formula & symmetry & system & functional & remark & result & measured \\
\hline
Sn7GeO16 & Immm & - & hybrid DFT (HSE06) & - & calculated VBM–CBM gap 2.8 eV & - \\
AgPt3O & P2/m & - & DFT (r2SCAN) & - & average volume per atom 15 Å^3/atom & - \\
Zn3PtO5 & Pmn21 & - & DFT (r2SCAN) & - & formation energy per atom -1.3 eV/atom & - \\
MoFeF6 & R-3 & - & r²SCAN+U & - & average volume per atom 13 Å^3/atom & - \\
VPS3 & Pnnm & - & the RPA on the spins' coupling (on r²SCAN+U's orbitals) & - & RPA energy difference ΔE = E(AFM) − E(FM) -99 meV per magnetic atom & - \\
Ga2MnCu3Se6(111) surface & Fdd2 & - & DFT (r2SCAN) & - & surface formation energy 0.5 J m-2 & - \\
InAg2SbO6 & Pc & - & r²SCAN+rVV10 & - & average volume per atom 13 Å^3/atom & - \\
ReHgO3 & I4mm & - & r²SCAN+rVV10 & - & formation energy per atom -1.3 eV/atom & - \\
HfSrO3 & Pnma & - & hybrid DFT (HSE06) & - & calculated VBM–CBM gap 5.9 eV & HfSrO3 (Pnma): band gap 6.1 eV (film, spectroscopic ellipsometry) \\
HfAg2O3 & R3c & - & DFT (r2SCAN) & - & average volume per atom 15 Å^3/atom & - \\
Mn2Rb7I11 & P1 & - & r²SCAN+U+rVV10 & the magnetic order is undecided & net magnetic moment μ 0.0 μB/atom & - \\
FeZn & P4/mmm & - & DFT (r2SCAN) & - & maximum atomic magnetic moment μ_max 2.73 μB; spontaneous magnetization 1.17 T; abs((N_↑ − N_↓)/(N_↑ + N_↓)) at EF 38 %; energy of the lowest non-ferromagnetic order relative to the ferromagnetic state 48.9 meV per magnetic atom & - \\
Mg3Fe2CuGe3 & P4/nmm & - & DFT (r2SCAN) & the magnetic order is undecided & net magnetic moment μ 0.6 μB/atom & - \\
Sn2CoO6 & P-3m1 & - & r²SCAN+U+rVV10 & - & formation energy per atom -1.4 eV/atom & - \\
α-Ga2O3 & - & no spin & DFT (r2SCAN) & - & formation energy per atom -2.1 eV/atom & Ga2O3 (C2/m): formation enthalpy -1089 kJ/mol, or -2.257 eV/atom (298.15 K) \\
Mn3CoGe2 & P-6m2 & (11-20) surface & DFT (r2SCAN) & - & electron work function 4.3 eV & - \\
CrVO4-type AlPO4 & - & - & DFT (r2SCAN) & - & average volume per atom 10 Å^3/atom & AlPO4 (P3121): volume 12.86 Å³/atom (diffraction) \\
Si2CO2 & C2 & - & r²SCAN+rVV10 & - & formation energy per atom -1.9 eV/atom & - \\
PbSi6 & Cmcm & - & DFT (r2SCAN) & - & formation energy per atom 0.3 eV/atom & - \\
NiSc2F10 & C2/m & - & DFT (r2SCAN) & - & D_calc 3.00 g cm⁻³; signed distance to the hull of all other phases (positive above) 9 meV/atom; cohesive energy of the solid 4.84 eV/atom & - \\
V3Cr5Ag2 & P4mm & - & DFT (r2SCAN) & - & average volume per atom 14 Å^3/atom & - \\
Cu2OF2 & C2/c & - & r²SCAN+U+rVV10 & - & energy by which the lowest altermagnetic ordering is favored over its best non-AM competitor -0.7 meV per magnetic atom & - \\
VPd2Au & I4/mmm & double counting: fixed, bands: r2scan, kelvin: 600 & r²SCAN+DMFT at 600 K with a fixed double counting, paramagnetic & - & calculated paramagnetic-phase band gap from dynamical mean-field theory 0.0 eV; largest screened local moment along one axis from paramagnetic DMFT 1.28 μB; largest instantaneous local magnetic moment along one axis from DMFT 2.26 μB & - \\
Fe3CrAs3 & P63/mmc & - & r²SCAN+rVV10 & - & average volume per atom 15 Å^3/atom & - \\